Simulation summary

When Mg2Ir5B2As (No. 127) is calculated with PBEsol, Reuss's bound at 300 K, the Reuss lower bound on the bulk modulus at T = 300 K from GGA-PBEsol is 221.3 GPa.
When L12 NaPb3 is calculated with PBEsol, Reuss's bound at 300 K, the Reuss lower bound on the bulk modulus at T = 300 K from GGA-PBEsol is 35 GPa.
When CaLaRu4Si4 (No. 123) is calculated with PBEsol, Reuss's bound at 300 K, the Reuss lower bound on the bulk modulus at T = 300 K from GGA-PBEsol is 123.3 GPa.
We ran PBEsol, Reuss's bound at 300 K on Zr3B4N (R-3m) and found that its Reuss lower bound on the bulk modulus at T = 300 K from GGA-PBEsol is 245.1 GPa.
When LaVTcB6 (No. 44) is calculated with PBEsol, Reuss's bound at 300 K, the Reuss lower bound on the bulk modulus at T = 300 K from GGA-PBEsol is 227 GPa.
We ran PBEsol, Reuss's bound at 300 K on MgPd6BBi (P42/mmc) and found that its Reuss lower bound on the bulk modulus at T = 300 K from GGA-PBEsol is 145.8 GPa.
We ran PBEsol, Reuss's bound at 300 K on ScNb4GaSi3 (P21) and found that its Reuss lower bound on the bulk modulus at T = 300 K from GGA-PBEsol is 165.4 GPa.
We ran PBEsol, Reuss's bound at 300 K on Tm4IrHg2Cd (No. 123) and found that its Reuss lower bound on the bulk modulus at T = 300 K from GGA-PBEsol is 87.5 GPa.
We ran PBEsol, Reuss's bound at 300 K on Ga5Si11As4 (No. 160) and found that its Reuss lower bound on the bulk modulus at T = 300 K from GGA-PBEsol is 79 GPa.
We ran PBEsol, Reuss's bound at 300 K on beta-nickel monohydride and found that its Reuss lower bound on the bulk modulus at T = 300 K from GGA-PBEsol is 196 GPa. When it is measured, the bulk modulus is 191 GPa (gamma2, fcc metal lattice with octahedral H (rocksalt), powder, 300 K, x-ray diffraction equation of state).
We ran PBEsol, Reuss's bound at 300 K on Ba7Ca (No. 229) and found that its Reuss lower bound on the bulk modulus at T = 300 K from GGA-PBEsol is 9.3 GPa.
When chromium tetraboride (No. 58) is calculated with PBEsol, Reuss's bound at 300 K, the Reuss lower bound on the bulk modulus at T = 300 K from GGA-PBEsol is 264 GPa. As measured, CrB4 (Pnnm) has a bulk modulus of 230 GPa (powder, high-pressure X-ray diffraction).
We ran PBEsol, Reuss's bound at 300 K on Al2BC (R-3m) and found that its Reuss lower bound on the bulk modulus at T = 300 K from GGA-PBEsol is 150 GPa.
We ran PBEsol, Reuss's bound at 300 K on LuCo2B2 (No. 139) and found that its Reuss lower bound on the bulk modulus at T = 300 K from GGA-PBEsol is 140.6 GPa.
When LaAl2Si2 (P-3m1) is calculated with PBEsol, Reuss's bound at 300 K, the Reuss lower bound on the bulk modulus at T = 300 K from GGA-PBEsol is 75 GPa.
When rock salt lanthanum monophosphide is calculated with PBEsol, Reuss's bound at 300 K, the Reuss lower bound on the bulk modulus at T = 300 K from GGA-PBEsol is 75.4 GPa. In the lab, LaP (Fm-3m) shows a bulk modulus of 67 GPa.
We ran PBEsol, Reuss's bound at 300 K on AuGa (No. 62) and found that its Reuss lower bound on the bulk modulus at T = 300 K from GGA-PBEsol is 97 GPa.
We ran PBEsol, Reuss's bound at 300 K on cubic terbium dihydride and found that its Reuss lower bound on the bulk modulus at T = 300 K from GGA-PBEsol is 81 GPa.
We ran PBEsol, Reuss's bound at 300 K on LaCo6Ni6B6 (No. 166) and found that its Reuss lower bound on the bulk modulus at T = 300 K from GGA-PBEsol is 223 GPa.
When LaC8 (P6/mmm) is calculated with PBEsol, Reuss's bound at 300 K, the Reuss lower bound on the bulk modulus at T = 300 K from GGA-PBEsol is 143 GPa.
We ran PBEsol, Reuss's bound at 300 K on Zr3Nb2Si3B (No. 193) and found that its Reuss lower bound on the bulk modulus at T = 300 K from GGA-PBEsol is 172.9 GPa.
When Hf3Ta2Ga3H (No. 193) is calculated with PBEsol, Reuss's bound at 300 K, the Reuss lower bound on the bulk modulus at T = 300 K from GGA-PBEsol is 153.4 GPa.
When BaSi2 (P4332) is calculated with PBEsol, Reuss's bound at 300 K, the Reuss lower bound on the bulk modulus at T = 300 K from GGA-PBEsol is 55.3 GPa. In the lab, BaSi2 (Pnma) shows a bulk modulus of 27.94 GPa (powder, high-pressure X-ray diffraction).
When Mn2Fe3B4 (No. 71) is calculated with PBEsol, Reuss's bound at 300 K, the Reuss lower bound on the bulk modulus at T = 300 K from GGA-PBEsol is 234.8 GPa.